Crystal, Space group, System, experiment, Theory, Remark, Result
Mg3Ge2, "P43212, #96", "In dopant on a Ge site (In_Ge), 1 in every 16 substituted", -, r2SCAN-L, -, density of states within about 0.4 eV of the Fermi energy 0.280 states/eV per atom
PdNi4, -, "(100)-cut slab, roughly 7 Å in thickness, a {211} face of the cubic parent, outermost nickel substituted with platinum", -, PBEsol+SOC, -, magnetic moment 0.5 μB per atom
Ba4Cu3O6Se, "Im-3m, #229", "neutral O self-interstitial (O_i), 28-atom supercell, referenced to the pure elements", -, r2SCAN, -, defect formation energy -0.7 eV
MgCd3STe3, "P3m1, #156", "P dopant on a S site (P_S), 1 in every 4 substituted", -, r2SCAN, -, a-axis lattice constant 4.452 Å; c-axis length 14.90 Å; average nearest-neighbor distance at the 4-coordinate dopant site 2.537 Å; volume change per atom -0.297 %
Ga5AlAs2Sb4, "Pm, #6", "Hg dopant on an Al site (Hg_Al), 1 in every 4 substituted", -, LDA, doubtful: it includes the strain energy of another functional's geometry, substitution energy 1.1 eV
Ba2SrCa, "R3m, #160", "(11-20) surface plane, 6.2 Å thick", -, rev-vdW-DF2, doubtful: it includes the strain energy of another functional's geometry, E_surf 0.4 J/m^2
La7BiSb2N2, "I4/mmm, #139", "F dopant on a N site (F_N), x_F = 25%", -, r2SCAN, -, density of states within about 0.4 eV of the Fermi energy 0.847 states/eV per atom
SrLa2S2F4, "I4/mmm, #139", "(1 0 0) surface plane, 4.0 Å thick", -, r2SCAN, -, electron affinity 2.0 eV
Yb2ZnS2Te2O14, P-1, -, -, r2SCAN, doubtful; 4f levels left out, computed max. energy gap near EF 4.657 eV
Ta2Nb6AsP7, Pm, "neutral Nb vacancy (site 6 of 6), 32-atom cell", -, PBEsol, -, computed E_LUMO − E_HOMO 0.000 eV
La3Bi7, -, "(010)-cut slab, about 13 Å thick, with arsenic in place of the outermost bismuth", -, HSE06, -, density of states within about 0.2 eV of the Fermi energy 0.436 states/eV per atom
CaMn4Al8, "I4/mmm, #139", "Ni dopant on a Mn site (Ni_Mn), x_Ni = 25%", -, r2SCAN, -, a-axis lattice constant 8.834 Å; c-axis length 5.163 Å
Ga5AlP5As, "P3m1, #156", "neutral Ga vacancy (V_Ga) (site 1 of 5), 48-atom supercell, referenced to the pure elements", -, LDA, doubtful, defect formation energy 4.1 eV
Pd8TeS, "P-4, #81", -, -, HISS, -, atomic volume 16 Å3/atom
BaAuGa2, "Cmcm, #63", -, -, PBEsol, without LO-TO splitting, highest optical phonon frequency at Γ 180 cm-1
HfPbS2Te2, -, 2D sheet, -, WC, -, density of states within about 0.4 eV of the Fermi energy 0.531 states/eV per atom
Cs2NbSeCl5, "I4mm, #107", "(1 0 0) surface plane, 14.6 Å thick", -, LDA, -, electron affinity 4.8 eV
W4AlSe8, "F-43m, #216", "(0 0 1) surface plane, 15.2 Å thick", -, HSE03, -, computed energy band gap 0.0 eV
Mn2SiGe, "P21, #4", -, -, r2SCAN, -, density of states within about 0.4 eV of the Fermi energy 0.394 states/eV per atom; spin polarisation in the vicinity of the Fermi level -28.34 %; largest atomic spin magnetic moment 2.431 μ_B
Zn2GeTe4, "I-42m, #121", "(1 0 1) surface plane, 21.3 Å thick", -, HSE06, -, electron affinity 4.1 eV
Mn2FeCoC4, "C2, #5", -, -, PBEsol+DMFT, -, maximum PM-phase persistent d-shell moment 0.648 μ_B; largest instantaneous d-electron local moment 1.945 μ_B; effective mass enhancement 1.821
VPt2Pd, "P4/mmm, #123", "neutral N in an interstitial position (N_i), supercell size: 32 atoms", -, PBEsol, -, density of states within about 0.4 eV of the Fermi energy 1.012 states/eV per atom; spin polarisation in the vicinity of the Fermi level 50.16 %; total spin moment ms of the cell 8.549 μ_B; largest atomic spin magnetic moment 1.157 μ_B
HfZrTi3N5, "I4mm, #107", "neutral Ti antisite on the Hf site (Ti_Hf), 50-atom supercell, referenced to the pure elements", -, r2SCAN, doubtful, defect formation energy -0.1 eV
B1 lead sulfide, -, -, "volume 25.98 Å³/atom (200 K, diffraction)", PBEsol, -, atomic volume 26 Å3/atom
La2Ni2O5, "C2/c, #15", -, -, HSE06, -, largest atomic spin magnetic moment 1.706 μ_B
W4Mn, "I4/m, #87", -, -, PBEsol, -, density of states within about 0.2 eV of the Fermi energy 0.829 states/eV per atom; spin polarisation in the vicinity of the Fermi level 39.55 %; VRH shear modulus G 125.2 GPa; Young's modulus (Voigt–Reuss–Hill average) 328.5 GPa; single-crystal elastic constant C11 462.6 GPa; single-crystal elastic constant C12 208.6 GPa
Ca4Rh2Zn3, "C2/m, #12", "(1 0 0) surface plane, 14.5 Å thick", -, r2SCAN, -, E_surf 0.6 J/m^2
ScInAl2N4, "P3m1, #156", "(11-20) surface plane, 8.3 Å thick", -, revTPSS, -, VBM depth below vacuum 4.7 eV
Ti3W4, "R-3m, #166", "(0001) surface plane, 6.3 Å thick", -, r2SCAN+SOC, -, vacuum work function 4.4 eV
Ag2BiSbSe4, "Imma, #74", "(1 1 0) surface plane, 5.7 Å thick", -, HSE06, -, computed minimum direct energy gap 1.795 eV
VW3N4, "Pmm2, #25", "neutral N vacancy (Vac_N) (next to 2 V and 4 W), supercell size: 32 atoms", -, HSE06, -, density of states within about 0.4 eV of the Fermi energy 0.341 states/eV per atom
Sc2Pt5Ge, Pbam, "Au substituting for Pt (site 2 of 3), 5% Au", -, r2SCAN, -, density of states within about 0.4 eV of the Fermi energy 0.443 states/eV per atom